C1 In2 Ti4 [No. 141] by r2SCAN -> calculated density 6.29 g/cm³, decomposition energy (negative if stable) 29 meV atom⁻¹, cohesive energy 4.97 eV atom⁻¹, N(E_F) 0.41 per eV per atom
Mo2 O9 Ra1 Te1 [No. 4] by G0W0@HSE06 -> min. E_g^dir (G0W0, HSE06 start) 5.19 eV, difference between the lowest direct and fundamental band gaps (E_dir − E_g) from G₀W₀ on top of HSE06 0.04 eV
In1 Ru3 V2 [No. 123] by PBEsol -> net magnetization 0.00 μ_B/atom
nchwaningite (Mn₂SiO₃(OH)₂·H₂O) by r2SCAN+U+rVV10 -> formation enthalpy -1.87 eV atom⁻¹
scheelite-type BaWO4 [I41/a], (112) surface by r2SCAN -> E_surf 0.53 J m-2
Cr₂SiO₄ (chromium(II) orthosilicate) [No. 70] by HSE06 -> volume per atom 11.1 Å^3/atom [experiment: volume 10.89 Å³/atom (diffraction)]
MgPdAu4 [C2/m], (010) surface by r2SCAN -> E_surf 1.14 J m-2
Mg4 O5 V1 [No. 139], start: HSE06 by DFT (HSE06) -> HSE06 band gap before the G0W0 quasiparticle correction 2.54 eV
Li₃BN₂ (lithium boron nitride) [No. 141] by HSE06 -> computed E_g (direct) 4.51 eV
Al3 Na7 O8 [No. 2] by r2SCAN+rVV10 -> formation enthalpy -2.40 eV atom⁻¹
As2 S1 Se2 [No. 12] by G0W0@r2SCAN (with r2SCAN's spin-orbit coupling added) -> computed spin-orbit-corrected G0W0 minimum direct gap 0.99 eV, computed difference between the direct and fundamental band gaps (G0W0+SOC) 0.00 eV
Ge6 Mn6 Nb1 [No. 191] by r2SCAN -> incompressibility 149 GPa
Fe3 Si2 V1 [No. 12] by r2SCAN -> calculated density 7.05 g/cm³, decomposition energy (negative if stable) 11 meV atom⁻¹, cohesive energy 5.00 eV atom⁻¹, N(E_F) 0.12 per eV per atom
antiperovskite Sc₃AlC (310) by r2SCAN -> E_surf 1.90 J m-2
AlAs (aluminum arsenide) by derived from the RPA on a second structure type (on r2SCAN's orbitals) -> absolute value of the energy difference with respect to the NaCl-type structure in the random-phase approximation 355 meV atom⁻¹
Fe2CoAl [Immm] by r2SCAN -> largest atomic magnetic moment 2.70 μB, J_s 1.58 T, abs((N_↑ − N_↓)/(N_↑ + N_↓)) at E_F 40 %, energy gain of the FM state over the most stable alternative spin configuration 97 meV per magnetic atom
Ge1 Sm1 Ti1 [No. 139] by r2SCAN -> formation enthalpy -0.79 eV atom⁻¹
Hg1 K2 Se4 Sn1 [No. 121] by r2SCAN -> volume per atom 29.1 Å^3/atom [experiment: volume 28.27 Å³/atom (diffraction)]
Be3 Mo1 [No. 166] by r2SCAN -> calculated density 5.31 g/cm³, decomposition energy (negative if stable) 11 meV atom⁻¹, cohesive energy 4.51 eV atom⁻¹, N(E_F) 0.19 per eV per atom
Mg1 Ni2 O3 [No. 71] by r2SCAN -> net magnetization 0.00 μ_B/atom
Ca1 Fe2 Si2 [No. 139] by r2SCAN -> incompressibility 93 GPa
β′-NbRu by r2SCAN+rVV10 -> calculated density 10.27 g/cm³, decomposition energy (negative if stable) 80 meV atom⁻¹, cohesive energy 6.92 eV atom⁻¹, N(E_F) 1.10 per eV per atom
O6 Sc1 V2 [No. 30] by r2SCAN+U -> incompressibility 170 GPa
Ga2 O7 Si2 [No. 2] by r2SCAN -> incompressibility 137 GPa
Ba3 O7 Ru1 Sn1 [No. 107] by r2SCAN -> incompressibility 128 GPa
Ba1 Cu2 O2 [No. 141] by r2SCAN -> net magnetization 0.00 μ_B/atom
Co1 Hf5 [No. 63] by r2SCAN -> net magnetization 0.00 μ_B/atom
Br1 Cl2 Cr1 [No. 12] by r2SCAN+rVV10 -> volume per atom 23.6 Å^3/atom
HfZr5N4 [R-3m] by r2SCAN -> net magnetization 0.00 μ_B/atom
β-TiCu₃ by r2SCAN -> net magnetization 0.00 μ_B/atom
EuMoO₄ (europium(II) molybdate) [No. 88] by r2SCAN+U+rVV10 -> shear elastic modulus 39 GPa, tensile modulus 100 GPa
In3 Sn1 [No. 12] by r2SCAN -> volume per atom 26.6 Å^3/atom